Computed values

Within GFN1-xTB (tight binding), Al3InAs4 (space group P-43m) is found to have a volume per atom of 22.6 Å³/atom.

Within SevenNet-0 (machine-learned potential), ErNbO₄ (erbium niobate) (space group I4̄m2) (+1.5% biaxial strain parallel to (001)) is found to have a volume per atom of 15.1 Å³/atom.

ordered WGe₀.₅Si₁.₅ (space group Amm2) was studied in DFT (PBE), where its volume per atom equals 14.1 Å³/atom.

CdSiNCl (space group P3m1) was studied in rev-vdW-DF2, where its volume per atom equals 18.0 Å³/atom.

Within DFT (PBE), TlAuSnF₆ (space group P3m1) is found to have a volume per atom of 17.5 Å³/atom.

Within DFT (PBE), BaZrCo₂Zn₈ (space group P6̄m2) (nonmagnetic calculation) is found to have a volume per atom of 16.7 Å³/atom.

Within DFT (PBEsol), ScSi₂NbTe₈ (space group Cm) (-2.25% strain applied along the [010] axis) is found to have a volume per atom of 26.5 Å³/atom.

Experimentally, Ni (Fm-3m) has a volume of 10.94 Å³/atom (293 K, diffraction). Ni (nickel) (space group Im3̄m) was studied in DFT (PBEsol), where its volume per atom equals 10.6 Å³/atom.